Simulation summary

formula; symmetry; measured; theory; result
SrGd2O4; Fd-3m; -; HSE; "high-frequency dielectric constant 3.42; RI 1.85; birefringence Δn 0.000; reflectance in the transparent region below the gap 0.089; electronic part of the polarisability (α_el) 13.0 Å³ per formula unit"
Ba3In2O6; I4/mmm; -; r²SCAN; "high-frequency dielectric constant 4.25; ε_ion 18.0; RI 2.06; birefringence Δn 0.065; reflectance in the transparent region below the gap 0.120; electronic part of the polarisability (α_el) 23.7 Å³ per formula unit"
BaIn2Te4; P4/nbm; -; r²SCAN and r²SCAN+rVV10; "high-frequency dielectric constant 7.50; ε_ion 3.84; RI 2.74; birefringence Δn 0.421; reflectance in the transparent region below the gap 0.216; electronic part of the polarisability (α_el) 42.8 Å³ per formula unit"
HfTa(AsO4)3; R3c; -; HSE; "high-frequency dielectric constant 2.89; RI 1.70; birefringence Δn 0.016; reflectance in the transparent region below the gap 0.067; electronic part of the polarisability (α_el) 25.9 Å³ per formula unit"
ZnGaAsS; R3m; -; r²SCAN; "high-frequency dielectric constant 7.95; ε_ion 3.02; RI 2.82; birefringence Δn 0.123; reflectance in the transparent region below the gap 0.227; electronic part of the polarisability (α_el) 14.2 Å³ per formula unit"
AlPS4; P222; -; r²SCAN and r²SCAN+rVV10; "high-frequency dielectric constant 3.81; ε_ion 1.09; RI 1.95; birefringence Δn 0.095; reflectance in the transparent region below the gap 0.104; electronic part of the polarisability (α_el) 17.5 Å³ per formula unit"
Li2PbO3; C2/c; -; r²SCAN; "high-frequency dielectric constant 4.25; ε_ion 34.7; RI 2.06; birefringence Δn 0.196; reflectance in the transparent region below the gap 0.120; electronic part of the polarisability (α_el) 8.07 Å³ per formula unit"
Y2SiO5; Pnma; Y2SiO5 (C2/c): electronic permittivity 3.11 (least principal value, infrared generalized ellipsometry), refractive index 1.785 (single crystal, at 633 nm, printed as n_xy); r²SCAN; "high-frequency dielectric constant 3.53; ε_ion 33.2; RI 1.88; birefringence Δn 0.029; reflectance in the transparent region below the gap 0.093; electronic part of the polarisability (α_el) 10.8 Å³ per formula unit"